| Crystal | Space group | Theory | Result | experimental value |
|---|---|---|---|---|
| cesium hexafluorohafnate | Fm3̄m, no. 225 | r²SCAN | enthalpy of formation -3.7 eV/atom | - |
| V2OF3 | Amm2 | r2SCAN+U | max. atomic moment 1.93 μ_B; spontaneous magnetization 0.83 T; energy change from FM to the most stable non-FM ordering 3 meV per magnetic atom | - |
| ZrSiO4 | I41/amd | PBE0 | average volume per atom 11 A^3/atom | volume = 10.99 Å³/atom (diffraction) |
| La₂O₂Br | I4/mmm, no. 139 | r2SCAN+D3 | max. atomic moment 0.11 μ_B | - |
| BiCd2O2(AsO4) | Cmc21 | HSE | computed direct band gap 3.74 eV | - |
| Sc₃CrO₆ | R3̄, no. 148 | r2SCAN+U | average volume per atom 11 A^3/atom | - |
| niobium tetraiodide | Cmc2₁, no. 36 | r2SCAN+rVV10 | enthalpy of formation -0.6 eV/atom | formation enthalpy = -260 kJ/mol |
| Li5CuO2(O2)3 | Amm2 | GGA-PBE | average volume per atom 9 A^3/atom | - |
| Sn₅O₆ | P2₁/c, no. 14 | r2SCAN+rVV10 | volumetric mass density 6.05 g cm⁻³; decomposition energy (negative if stable) 39 meV atom⁻¹; cohesive energy 4.69 eV/atom | - |
| ScTiGa₂ | Fm3̄m, no. 225 | r²SCAN | enthalpy of formation -0.5 eV/atom | - |
| RbCrH₃ | P6₃/mmc, no. 194 | r2SCAN+rVV10 | enthalpy of formation -0.2 eV/atom | - |
| Ra2LaOsO6 | Pc | r²SCAN | total magnetic moment per atom 0.0 μ_B/atom | - |
| Cs₂CoBr₄ | Pnma, no. 62 | r²SCAN | max. atomic moment 2.49 μ_B; spontaneous magnetization 0.00 T; energy change from FM to the most stable non-FM ordering -2 meV per magnetic atom | - |
| LaIr₄B₄ | P4₂/n, no. 86 | r²SCAN | total magnetic moment per atom 0.0 μ_B/atom | - |
| RbInBr₂ | Pnma, no. 62 | r2SCAN+rVV10 | average volume per atom 35 A^3/atom | - |
| Co₃Fe₂F₁₅ | P1̄, no. 2 | r2SCAN+U | total magnetic moment per atom 0.0 μ_B/atom | - |